Simulation summary

When RbTlMg$_2$F$_6$ [P4/mmm, No. 123] is calculated with LDA (remark: doubtful: it includes the strain energy of another functional's geometry), the heat of formation is -3.24 eV atom⁻¹.

We ran PBEsol on Ta$_2$Nb$_3$VN$_6$ [P3m1, No. 156] (+3% strain along the [1-100] axis, no transverse cell relaxation) and found that its average nearest-neighbor distance ⟨d$_{NN}$⟩ is 2.194 Å, its shortest N–neighbor distance in the first coordination shell is 2.127 Å and its distance from N to its farthest first-shell neighbor is 2.248 Å.

We ran PBE on Tb$_3$Fe$_6$In$_2$ [Im-3m, No. 229] (remark: 4f levels left out) and found that its calculated gap between occupied and unoccupied bands at the sampled k-points (may overestimate the band gap, reported as 0 below 0.1 eV) is 0.00 eV.

When RbOH (rubidium hydroxide) [Cmcm, No. 63] ((001)-plane biaxial strain: -2%) is calculated with PBE, the m$_e$* is 0.46 m₀.

When PtCdC$_2$ [P4/nmm, No. 129] is calculated with PBE, the unit-cell parameter a is 4.030 Å, the c lattice constant is 6.824 Å, the ρ is 9.933 g/cc and the average nearest-neighbor distance ⟨d$_{NN}$⟩ is 1.775 Å.

We ran PBEsol on K3LiZn2S4 [Imm2] (at 5 GPa) and found that its m$_e$* is 0.27 m₀.

We ran PW91 on a sheet of Sb2SeTe2 (+4.8% biaxial strain in its plane) and found that its E$_{vac}$ − E$_{VBM}$ is 5.36 eV.

When Sc2TiS4Cl2 [I4/mmm] is calculated with LAK, the calculated smallest valence-to-conduction band gap at the same k-point is 1.409 eV.

We ran LDA on AgBiGe2P4 [I-4] (+1% biaxial strain in the (001) plane) and found that its mean density of states in a window of roughly ±0.2 eV centred on E$_F$ is 0.197 states/eV per atom, its strain energy E$_s$ is 0.746 meV/atom and its avg. in-plane stress (+ = tension) is 0.529 GPa.

When PI$_3$ (phosphorus triiodide) [R-3, No. 148] is calculated with r2SCAN+D3(BJ), the calculated smallest valence-to-conduction band gap at the same k-point is 2.408 eV.

When CuInSSe [R3m, No. 160] (uniaxial strain ε = +0.5% along [11-20]) is calculated with PBE, the strain energy E$_s$ is 0.076 meV/atom and the tension-positive uniaxial stress is 0.312 GPa.

When GaP (gallium phosphide) [P6$_3$mc, No. 186] (at the lattice parameters of GaAs) is calculated with PBE, the calculated smallest valence-to-conduction band gap at the same k-point is 0.588 eV. As measured, GaP (P63mc) has a band gap of 2.19 eV (nanostructure, film, 10 K, photoluminescence excitation).